Calculated properties

Within MACE-MPA-0 (machine-learned potential), CaGa5 (F-43m) is found to have a lowest optical phonon at the zone centre (negative if imaginary) of 57.45 cm⁻¹.

Within DFT (PBEsol), MgSb2 (P21/m) is found to have a density of states within about 0.4 eV of the Fermi level of 0.364 states/eV per atom.

Within MACE-MPA-0 (machine-learned potential), GdPd3 (Pm-3m) (+0.8% biaxial strain in the (110) plane) is found to have an energy relative to the unstrained cell of 1.421 meV/atom and a mean in-plane stress, positive in tension of 1.568 GPa.

FeCo3PtNi3 (P4mm) (-1% uniaxial strain along [001]) was studied in DFT (PBE), where its mean transverse strain equals 0.371 %.

Within SevenNet-l3i5 (machine-learned potential), Hf2ZrNbO8 (P-4m2) is found to have a lowest optical phonon at the zone centre (negative if imaginary) of -31.91 cm⁻¹.

WO2Se (P4/mmm) was studied in PET-OMat-S (machine-learned potential), where its shear modulus (Hill average) equals 87.73 GPa, its Young's modulus (Hill average) equals 220.3 GPa, its elastic constant C11 equals 473.2 GPa, its elastic constant C12 equals 31.63 GPa, its elastic constant C13 equals 19.88 GPa and its elastic constant C33 equals 297.4 GPa.

AgAl3 (P-6m2) was studied in DFT (PBE), where its lattice constant a equals 2.900 Å, its lattice constant c equals 9.252 Å, its density equals 4.654 g/cm³ and its mean distance to the nearest neighbour equals 2.843 Å.

Within DFT (PBEsol), calcium carbonate (Pnma) is found to have a formation energy of -2.35 eV/atom. As measured, it has a formation enthalpy of -288.4 kcal/mol, or -2.501 eV/atom (aragonite, 298 K).

NiAuSn6Bi2 (P2) was studied in DFT (PBEsol), where its computed band gap equals 0.00 eV.

La2RuAlO6 (P4/mmm) was studied in hybrid DFT (HSE06), where its computed band gap equals 0.00 eV.

WTaS2Te2 (P3m1) was studied in rVV10 (remark: doubtful: it includes the strain energy of another functional's geometry), where its formation energy equals -0.47 eV/atom.

In5GaSb6 (Pm) was studied in PET-OMAD-S (machine-learned potential), where its volume equals 33.6 Å³/atom.

Ge2As2Te5 (P-3m1) (ordered, space group P-3m1, 0% unlike pairs) was studied in DFT (PBEsol) (remark: doubtful: it includes the strain energy of another functional's geometry), where its energy relative to the P-3m1 order with 29% unlike pairs equals 25.16 meV/atom.

Within DFT (LDA), SnHfSi2O8 (Pmmm) is found to have a hole mass (harmonic mean over directions) of 1.421 m_e.

Within EAM (force field), Mo3Ni (Pm-3m) (remark: without LO-TO splitting) is found to have a highest zone-center phonon frequency of 199 cm-1.

Within DFT (r2SCAN), W2Fe4ZnSn (R-3m) (spin-restricted) (remark: doubtful: it includes the strain energy of another functional's geometry) is found to have an energy relative to the ferromagnetic start of 234.2 meV per Fe atom.

Within DFT (PBEsol), HgCdSSe (Pmm2) is found to have a volume of 26.7 Å³/atom.

Within RPBE, HfGeO4 (P-4m2) is found to have a computed band gap of 0.97 eV.

Within DFT (LDA), CdMnSeTe (Cm) is found to have a net magnetic moment of 0.00 μB/atom.

In2Al2PSb3 (Pmm2) was studied in DFT (PBE), where its volume equals 30.2 Å³/atom.

La2RuCuSb4 (P-4m2) was studied in PET-OMat-S (machine-learned potential), where its bulk modulus equals 64 GPa.

Within DFT (PBE), Ta3Ni2Zn (Fd-3m) is found to have a lattice constant a of 11.26 Å.

Within DFT (PBEsol), layered LiCrO2 (R-3m) (remark: not the ground state) is found to have a largest spin moment on one atom of 2.805 μB. As measured, it has an ordered moment of 2.68 μB (for Cr, give or take 0.13).

FeCo2Pd (P4mm) was studied in DFT (PBE), where its formation energy equals 0.02 eV/atom.

Within DFT (r2SCAN), Ni4GePt (P-6m2) (fixed Ni4GeSi cell) is found to have a density of states within about 0.2 eV of the Fermi level of 1.006 states/eV per atom.

Within DFT (r2SCAN), PbCoF4 (I4/mcm) is found to have a net magnetic moment of 0.50 μB/atom.

Pb2HfTiO6 (Fm-3m) was studied in PBE0 (remark: doubtful: the step to a band edge, which was taken from another method's bands, may not hold here), where its computed smallest direct gap equals 4.687 eV.

Hg4S2SeTe (P3m1) was studied in DFT (PBEsol), where its volume equals 28.6 Å³/atom.

BaCuPbO4 (I4mm) (+2.25% biaxial strain in the (100) plane) was studied in DFT (PBEsol), where its lattice constant c equals 12.85 Å, its density equals 7.938 g/cm³, its mean distance to the nearest neighbour equals 2.112 Å, its shortest distance from Ba to its first shell of neighbours equals 2.605 Å and its longest distance from Ba to its first shell of neighbours equals 2.857 Å.

Within GFN1-xTB (tight binding), ordered WS1.75Te0.25 (Cm) (uniaxially strained by -1.6% along [100]) is found to have a hole mass (harmonic mean over directions) of 0.704 m_e, an energy relative to the unstrained cell of 2.710 meV/atom and a uniaxial stress, positive in tension of -3.162 GPa.

Sn2OF2 (C2/m) (+0.5% equibiaxial strain in (001)) was studied in DFT (LDA), where its computed smallest direct gap equals 2.508 eV.

Within DFT (PBEsol), B2 HfCo (Pm-3m) (remark: not the ground state) is found to have a volume of 15.0 Å³/atom. Experiment gives it a volume of 15.84 Å³/atom (diffraction).